Calculated properties

| Formula | Space group | observed | Functional | Mean atomic volume [Å3/atom] |
|---|---|---|---|---|
| Zn3SSeTe | P3m1 | - | MACE-MPA-0 (machine-learned potential) | 24 |
| Si₂GeN₄ | P2₁/m | - | PET-OMat-S (machine-learned potential) | 11 |
| Al₆As₂PSb₃ | Cm | - | CHGNet 0.3.0 (machine-learned potential) | 26 |
| MgSn₂O₃ (magnesium tin oxide) | C2/m | - | PBE+D3(BJ) | 17 |
| ScAlIn₂O₆ (scandium aluminum indium oxide) | R3 | - | SevenNet-l3i5+D3(BJ) (machine-learned potential) | 11 |
| In₄GaP₃Sb₂ | R3m | - | DFT (PBEsol) | 28 |
| IrGe | Pnma | volume = 15.37 Å³/atom (diffraction) | rev-vdW-DF2 | 16 |
| Ga₁₀AlInP₁₀As₂ | P1 | - | DFT (PBEsol) | 21 |
| La₂Ag₄MgIn intermetallic | P4/mmm | - | DFT (PBE) | 24 |
| B2 AlCo | Pm-3m | - | DFT (PBE) | 12 |
| Pd₄Se₅S₃ | R3 | - | DFT (PBE) | 19 |
| Zn₄S₃O | P-43m | - | DFT-LDA | 17 |